DFT results

LiYS2 (R-3m)
functional: DFT-PBEsol
computed smallest direct gap: 2.819 eV

In3Sc2GaN6 (P3m1)
functional: DFT-HSE06
computed smallest direct gap: 2.559 eV

Ti3C2V (P63/mmc)
functional: DFT-r2SCAN
volume: 12 Å³/atom

VHf3P4 (P3m1)
functional: WC
density of states within about 0.2 eV of the Fermi level: 0.522 states/eV per atom
spin polarisation near the Fermi level: 38.31 %

GaNiTa (F-43m), (001) biaxial strain, ε = +2%
functional: DFT-HSE06
lowest optical phonon at the zone centre (negative if imaginary): 187.9 cm⁻¹

ZrLi2Na2O4 (C2/m)
functional: DFT-r2SCAN
mean electron effective mass: 0.65 m_e

PtPdCuSn (I-4m2)
functional: DFT-HSE06
computed band gap: 0.0 eV

MgCN2 (Pnma), under 3 GPa
functional: rMS-RPBEl
computed band gap: 4.8 eV

Y2La3Mg (P4/mmm), +1.5% [110] uniaxial strain, lateral dimensions fixed
functional: DFT-r2SCAN
remark: doubtful: it relaxed to a cell whose proportions differ from the given one's by over 8%
density of states within about 0.2 eV of the Fermi level: 1.423 states/eV per atom
energy relative to the unstrained cell: 1.175 meV/atom
uniaxial stress, positive in tension: 0.756 GPa

LaBa3 (Fm-3m)
functional: WC
volume: 47 Å³/atom

Nb3CN2 (Ima2)
functional: DFT-r2SCAN
density: 7.527 g/cm³
mean distance to the nearest neighbour: 2.089 Å
lattice constant a: 5.856 Å
lattice constant b: 9.084 Å
lattice constant c: 5.288 Å
mean distance from the Nb site to its first shell of neighbours: 2.162 Å

wolframite-type TaGaO4
functional: DFT-HSE06
remark: without LO-TO splitting
highest zone-center phonon frequency: 851 cm-1

Mo3Se4Te2 (P-3m1)
functional: DFT (LDA)
formation energy: -0.4 eV/atom

Cu2Y2Te3S (Cm)
functional: DFT-HSE06
formation energy: -1.2 eV/atom

TiZr2HfN4 (Pmmm)
functional: sX-LDA
computed band gap: 0.0 eV

InAl2BNP3 (Cm)
functional: LAK
remark: doubtful: it includes the strain energy of another functional's geometry
energy of mixing from Al3BNP3 and In3BNP3 in the Cm structure: -82.73 meV/atom

cubic spinel V2MgO4, (001) biaxial strain, ε = +1%
functional: DFT-PBEsol
remark: not the ground state
volume: 10 Å³/atom
experiment: unstrained V2MgO4 (Fd-3m): volume 10.66 Å³/atom (diffraction)

In2B2NSb3 (P3m1)
functional: LAK
remark: doubtful: it includes the strain energy of another functional's geometry
formation energy: 0.2 eV/atom

Ir4TiMg3 (P4/mmm)
functional: BEEF-vdW
formation energy: -0.6 eV/atom

RuVNb (I4mm)
functional: DFT-HSE06
density of states within about 0.2 eV of the Fermi level: 0.573 states/eV per atom
mean Fermi velocity: 4.934 10⁵ m/s

AgPtMg2 (P4/mmm)
functional: DFT-HSE06
remark: doubtful: it includes the strain energy of another functional's geometry
formation energy: -0.6 eV/atom

TiAu2 (I4/mmm), +1.2% biaxial strain in the (100) plane
functional: MACE-MPA-0 (machine-learned potential)
energy relative to the unstrained cell: 2.868 meV/atom
mean in-plane stress, positive in tension: 2.169 GPa

ordered In0.8Al0.2N (Imm2), -1.2% strain applied along the [010] axis
functional: DFT-r2SCAN
lattice constant a: 3.424 Å
lattice constant b: 17.10 Å
lattice constant c: 4.905 Å
density: 6.435 g/cm³
mean distance to the nearest neighbour: 2.047 Å
shortest distance from Al to its first shell of neighbours: 1.890 Å

AgLuFr2Br6 (Fm-3m), +1.5% strain applied along the [110] axis
functional: DFT-PBEsol
lowest optical phonon at the zone centre (negative if imaginary): 15.03 cm⁻¹
mean electronic relative permittivity: 3.910
long-wavelength refractive index (mean over directions): 1.977